Simulation summary

According to PBEsol-1/2, rock-salt yttrium mononitride (geometry optimized with r2SCAN) has a calculated band gap of 2.09 eV. Experiment gives it a band gap of 1.5 eV.
At the vdW-DF-cx level, layered perovskite distrontium titanate shows a formation energy of -3.24 eV atom⁻¹. As measured, Sr2TiO4 (I4/mmm) has a formation enthalpy of -2288 kJ/mol, or -3.387 eV/atom (298 K, Kubaschewski's thermochemical tables).
According to HSE06, marcasite-type FeSe2 (space group Pnnm) has a θ_Debye of 477 K. As measured, it has a Debye temperature of 366 K (calorimetric).
According to r2SCAN+rVV10, Tl₄Nb₂S₁₁ (space group P-1) has an a-axis lattice constant of 7.724 Å, a b-axis lattice constant of 8.868 Å, a lattice parameter c of 13.224 Å, a unit cell angle ∠(b, c) of 72.87 °, a lattice angle β of 88.82 ° and a lattice angle γ of 85.92 °.
At the BEEF-vdW level, ZrCl3 (space group P63/mcm) shows an a-axis lattice constant of 6.683 Å and a lattice parameter c of 6.092 Å. When it is measured, a = 6.38 Å (β-TiCl3 type, X-ray diffraction).
According to PET-OMat (a learned potential that was trained on PBE), at its own relaxed structure and not DFT's, orthorhombic Ba2SiO4 (space group Pnma) has a formation energy of -2.96 eV atom⁻¹. Experimentally, it has a formation enthalpy of -549.03 kcal/mol (298 K).
According to r2SCAN+rVV10, V₅Ge₃ (space group I4/mcm) has an average volume per atom of 13.7 Å^3/atom. Experiment gives V5Ge3 (P63/mcm) a volume of 14.23 Å³/atom (diffraction).
At the DD-RSH-CAM with spin-orbit coupling level, chalcopyrite LiGaTe2 (space group I-42d) (on the r2SCAN+rVV10 structure) shows a calculated band gap of 2.65 eV. As measured, LiGaTe2 (I-42d) has a band gap of 2.31 eV (chalcopyrite).
At the r2SCAN+D4 level, aragonite calcium carbonate (space group Pnma) shows a static dielectric constant κ of 8.9. When CaCO3 (Pnma) is measured, the static permittivity is 8.18 (powder, coaxial line at 900 MHz).
At the LDA level, infinite-layer LaNiO₂ shows a bulk modulus B0 of 183 GPa.
According to r2SCAN+D3, MgIn2S4 (space group Imma) has an average volume per atom of 21.9 Å^3/atom. In experiments on MgIn2S4 (Fd-3m), the volume is 21.80 Å³/atom (diffraction).
According to r2SCAN+D3, K3CdB5O10 (space group P21/c) has an average volume per atom of 13.2 Å^3/atom. When it is measured, the volume is 13.75 Å³/atom (296 K, diffraction).